compound & symmetry & system & functional & result & lab value \\
\hline
rhombohedral Bi & R$\bar{3}$m, no. 166 & - & DFT (PBE) & unit cell dimension a 4.579 Å; unit cell dimension c 12.13 Å; theoretical density 9.451 g/cm^3; mean nearest-neighbour distance 3.106 Å; closest atom–atom distance 3.106 Å & a = 4.546, c = 11.862 Å (hexagonal axes, 298 K, asymmetric X-ray film method), density 9.78 g/cm³ \\
W$_{7}$Mo & C2/m, no. 12 & Zr$_{W}$ (site 3 of 4), 1 in every 21 substituted & r2SCAN meta-GGA & unit cell dimension a 10.06 Å; b 3.182 Å; unit cell dimension c 8.995 Å; ⟨d⟩ from the doped site to its 8 NNs 2.796 Å; volumetric strain based on volume per atom 1.080 % & - \\
Mo$_{3}$C$_{2}$P & R32, no. 155 & - & DFT (PBE) & unit cell dimension a 5.283 Å; unit cell dimension c 8.849 Å & - \\
Hf$_{2}$ZrS$_{2}$Se$_{4}$ & Cm, no. 8 & As$_{Se}$ (site 4 of 4), 1 in every 12 substituted & r2SCAN+D3(BJ) & unit cell dimension a 13.71 Å; b 3.713 Å; unit cell dimension c 8.797 Å; ⟨d⟩ from the doped site to its 3 NNs 2.653 Å; volumetric strain based on volume per atom -1.241 % & - \\
Nb$_{2}$VN$_{3}$ & P$\bar{6}$m2, no. 187 & - & DFT (PBE) & unit cell dimension a 2.901 Å; unit cell dimension c 8.413 Å & - \\
Ir5Co3Al8 & Amm2 & Pd substituting for Ir (site 2 of 5), 10% Pd & DFT-LDA & unit cell dimension a 2.927 Å; b 5.837 Å; unit cell dimension c 23.32 Å; ⟨d⟩ from the doped site to its 8 NNs 2.569 Å; volumetric strain based on volume per atom 0.272 % & - \\
InAlN$_{2}$ & P3m1, no. 156 & Si$_{N}$ (next to 3 Al and 1 In), doped with 25% silicon, biaxially strained by +1.6% in the ordered crystal's own (0001) plane & DFT (PBEsol) & unit cell dimension a 3.360 Å; unit cell dimension c 6.105 Å; ⟨d⟩ from the doped site to its 4 NNs 2.474 Å; volumetric strain based on volume per atom 13.12 % & - \\
PdNiGeSi & Pmn2$_{1}$, no. 31 & - & DFT (PBE) & unit cell dimension a 3.359 Å; b 5.711 Å; unit cell dimension c 6.032 Å; theoretical density 7.628 g/cm^3; mean nearest-neighbour distance 2.407 Å; closest atom–atom distance 2.358 Å & - \\
Zr$_{2}$CN & R$\bar{3}$m, no. 166 & Nb$_{Zr}$, 1 in every 14 substituted & DFT (PBEsol) & unit cell dimension a 3.250 Å; unit cell dimension c 15.97 Å; ⟨d⟩ from the doped site to its 6 NNs 2.270 Å; volumetric strain based on volume per atom -0.962 % & - \\
Ge$_{2}$SSe$_{3}$ & C2, no. 5 & biaxially strained by +2% in the (100) plane (tetragonal {001}) & DFT (PBE) & unit cell dimension a 10.98 Å; b 6.189 Å; unit cell dimension c 6.064 Å & - \\
Al5Sb3As2 & Imm2 & - & DFT (PBEsol) & unit cell dimension a 4.225 Å; b 21.10 Å; unit cell dimension c 5.966 Å; theoretical density 4.059 g/cm^3; mean nearest-neighbour distance 2.530 Å; average distance between Sb and its 4 nearest neighbours 2.652 Å & - \\
CaV2O6 & C2/m & - & DFT (PBEsol) & unit cell dimension a 10.33 Å; b 3.620 Å; unit cell dimension c 7.172 Å; theoretical density 3.019 g/cm^3; mean nearest-neighbour distance 1.777 Å; lattice parameter β (conventional cell) 102.5 degrees & a = 10.063, b = 3.674, c = 7.04 Å (powder, synchrotron X-ray diffraction, on the paper's own axes) \\